NbAl3 (niobium trialuminide) (I4/mmm, no. 139), (1 0 3)-oriented surface, outer planes as cut: Al/Al/Al/Nb at depths of 0.0/0.6/1.2/1.7 Å, axes: 3.8 × 3.8 × 8.6 Å by rev-vdW-DF2 (remark: not checked against measurements) => work function Φ 3.97 eV
pseudomorphic 2 ML Ag/Mo(110) by RPBE (remark: the added element's arrangement is assumed) => work function Φ 4.27 eV
Cl-covered Ir(111) surface at θ = 0.25 ML by RPBE (remark: the added element's arrangement is assumed) => work function Φ 4.98 eV
Ni2Si (Pnma), (100) surface, outer planes as cut: Si/Ni/Ni/Ni at depths of 0.0/0.2/0.9/1.3 Å, axes: 5.0 × 3.7 × 7.0 Å by optB88-vdW//rev-vdW-DF2 (remark: not checked against measurements) => work function Φ 4.92 eV [expt.: Ni2Si (Pnma): work function 4.9 eV]
W(110) with Si on 1/4 of the lattice sites of the first layer by r2SCAN+rVV10 (remark: the added element's arrangement is assumed) => work function Φ 4.80 eV
TiSi (Pnma), (101) surface, outer planes as cut: Ti/TiSi/Si/Si at depths of 0.0/1.0/1.4/2.2 Å, axes: 6.5 × 3.6 × 5.0 Å by rev-vdW-DF2 (remark: not checked against measurements) => work function Φ 3.38 eV
MoSi2 (molybdenum disilicide), (4 3 -1)-oriented surface, C11b structure, unreconstructed, vicinal to (110), third lowest-energy edge termination in PBEsol at midway chemical potentials, whose least coordinated atom is Mo with 5 neighbours, with 1 fewer Si atom per period than the crystal and its terraces would have by DFT (PBEsol) (remark: not checked against measurements) => work function Φ 3.96 eV
TiN (Fm-3m), (3 -1 1) surface, unreconstructed, vicinal to (100), lowest-energy edge termination in PBEsol at midway chemical potentials, whose least coordinated atom is N with 3 neighbours, with 0.5 more N atoms per period than the crystal and its terraces would have by RPBE on rescaled PBEsol geometries (remark: not checked against measurements) => work function Φ 4.34 eV
N-covered Co(0001) surface at θ = 0.25 ML by RPBE (remark: the added element's arrangement is assumed) => work function Φ 5.30 eV
Ti5Si3 (pentatitanium trisilicide) (P63/mcm, no. 193), (10-11)-oriented surface, outer planes as cut: TiSi/Ti/Si/Ti2 at depths of 0.0/0.3/0.4/1.0 Å by optB88-vdW//rev-vdW-DF2 (remark: not checked against measurements) => work function Φ 4.18 eV [expt.: Ti5Si3 (P63/mcm): work function 3.71 eV]
Pt2Si (diplatinum silicide) (I4/mmm, no. 139), (1 1 0)-oriented surface, outer planes as cut: Si/Pt2/Si/Pt2 at depths of 0.0/1.4/2.8/4.2 Å, axes: 4.0 × 4.0 × 6.0 Å by RPBE//rev-vdW-DF2 (remark: not checked against measurements) => work function Φ 4.36 eV [expt.: Pt2Si (I4/mmm): work function 5.17 eV (photoemission in ultrahigh vacuum)]
CoSi2 (cobalt disilicide) (Fm-3m, no. 225), (1 1 1)-oriented surface, outer planes as cut: Si/Si/Co/Si at depths of 0.0/1.5/2.3/3.1 Å by RPBE//rev-vdW-DF2 (remark: not checked against measurements) => work function Φ 5.39 eV [expt.: CoSi2 (Fm-3m): work function 4.4 eV (approximate mid-value of reported values)]